Calculated properties

Formula & Symmetry & System & Functional & Remark & Volume [Å³ per atom] & measured \\
\hline
AlB2-type magnesium diboride & - & uniaxially strained by +0.8% along [0001] & vdW-DF-cx & - & 9.8 & unstrained MgB2 (P6/mmm): volume = 9.68 Å³/atom (diffraction) \\
ZnTe & F-43m & at 3 GPa & bond-order (force field) & - & 26.2 & ZnTe (F-43m) at ambient pressure: volume = 28.22 Å³/atom (diffraction) \\
GaBAsSb & R3m & +0.8% biaxial strain in the (0001) plane & DFT (r2SCAN) & - & 20.8 & - \\
α-Ti & P63/mmc & -1.5% biaxial strain in the (0001) plane & PW91 & - & 16.9 & unstrained Ti (P63/mmc): volume = 17.66 Å³/atom (diffraction) \\
titanium(III) phosphide & P6$_3$/mmc & - & PET-MAD-S 1.6 (machine-learned potential) & doubtful: it relaxed to a cell whose proportions differ from the given one's by over 8% & 15.4 & - \\
elemental lithium & Fm$\bar{3}$m & - & DFT (LDA) & - & 19.2 & volume = 21.35 Å³/atom (diffraction) \\
B2 LaMg & - & - & rSCAN & - & 31.3 & volume = 31.29 Å³/atom (diffraction) \\
Na-Zn compound NaZn$_2$ & Fd$\bar{3}$m & - & PET-OMAD-S (machine-learned potential) & - & 17.8 & - \\
NaLi$_3$Cl$_4$ (sodium lithium chloride) & Pm$\bar{3}$m & - & DFT (PBEsol) & - & 17.9 & - \\
L12 ScAl3 & Pm-3m & - & LAK & - & 17.2 & - \\
Ta2ZrC3 & I4/mmm & - & rSCAN & - & 11.7 & - \\
zinc-blende GeSn & - & -1.6% isotropic strain within the (001) plane & r2SCAN+D3(BJ) & - & 27.8 & - \\
cadmium(II) selenide & Cmc2$_1$ & - & PET-OMAD-S (machine-learned potential) & - & 28.2 & CdSe (P63mc): volume = 28.05 Å³/atom (diffraction) \\
AgCl$_6$Cs$_2$P & Fm$\bar{3}$m & - & DFT (PBEsol) & - & 26.1 & - \\
cuprostibite (dicopper antimonide) & - & - & DFT (PBEsol) & - & 15.8 & volume = 16.28 Å³/atom (diffraction) \\
Nb$_2$Hf$_2$C$_3$ (niobium hafnium carbide) & I4/mmm & - & DFT (PBEsol) & - & 13.1 & - \\